Si<sub>2</sub>CO<sub>2</sub> (No. 119), 2D form, 2L | PBE+D3(BJ) | mean distance to the nearest neighbour: 1.716 Å | height between the outermost atoms: 10.10 Å | mean spacing of the layers: 6.240 Å
NaAg2 (Fd-3m), neutral Na vacancy, 24-atom cell | r²SCAN | mean outward shift of the defect site's first shell of neighbours: -0.026 Å | largest shift of a host atom: 0.181 Å
InScYN<sub>3</sub> (No. 44), (1 0 0) facet, thickness t = 5.0 Å | PBE+rVV10L (remark: doubtful: it includes the strain energy of another functional's geometry) | surface energy: 2.46 J/m2
GeBi<sub>2</sub>Te<sub>4</sub> (No. 160), 2D form, 1-layer | r²SCAN (remark: doubtful) | ionization energy: 4.76 eV
Al3In2P3Sb2 (Cm) | GGA-PBEsol | volume: 25.7 Å³/atom
ordered Hf<sub>0.5</sub>Zr<sub>0.5</sub>N (No. 164), Hf-site Ta (site 1 of 2), 16.7% Ta substitution | LDA | density of states within about 0.4 eV of the Fermi level: 0.330 states/eV per atom
PbSbO2Cl (Cmcm), Cu substituting for Pb, 1 in 6 | r²SCAN | net spin moment of the cell: 1 μB | largest spin moment on one atom: 0.650 μB
α-Gd | r²SCAN | net moment: 7.92 μB/atom; vs measured: saturation moment per atom = 7.63 μB (low-temperature saturation magnetization)
IrAsI (No. 156) | GGA-PBE (remark: doubtful: it includes the strain energy of another functional's geometry) | energy of formation: -0.02 eV/atom
GeSiN2O (P21), (100) surface, 14.4 Å film | HSEsol | theoretical band gap: 4.48 eV
ordered GaTe<sub>0.25</sub>Se<sub>0.25</sub>S<sub>0.5</sub> (No. 156), Te-site Bi, 1 in every 4 substituted | SevenNet-0+D3(BJ) (machine-learned potential) | substitution energy: 0.79 eV
In<sub>2</sub>ZnS<sub>4</sub> (No. 141), Zn-site Ga, 1 in every 4 substituted | GGA-PBEsol | lattice constant a: 7.528 Å | lattice constant c: 10.56 Å | mean distance from the doped site to its 4 nearest neighbours: 2.351 Å | change in volume per atom: 0.901 %